Computed values

Crystal & Space group & Functional & Volume [Å3/atom] & expt. \\
\hline
Fe-Pt compound Fe2Pt3 & Fdd2 & r²SCAN & 14 & - \\
Ag-Al-Sn compound Ag15Al4Sn & P4/mmm & r²SCAN & 17 & - \\
Pd6Ge2As & P-62m & r²SCAN & 15 & - \\
BCF6K & P2_1/c & r²SCAN & 13 & volume 13.65 Å³/atom (diffraction) \\
Ca-La-Ni compound CaLa2Ni9 & R3m & r²SCAN & 15 & - \\
Sc-Ti-Ga compound ScTiGa & P4/nmm & r²SCAN & 19 & - \\
Ti3Nb3B4 & Amm2 & r²SCAN & 12 & - \\
Ba2SrInO & P4/mmm & r2SCAN+rVV10 & 31 & - \\
Ti-Rh-Pt compound TiRh2Pt5 & Pbam & r²SCAN & 15 & - \\
C6H10N2O2 & P-1 & r2SCAN+rVV10 & 8 & volume 8.37 Å³/atom (diffraction) \\
Ca-Ni-Cu compound CaNiCu & Imma & r²SCAN & 16 & - \\
Nb12Sn3Ge & Pmmm & r²SCAN & 18 & - \\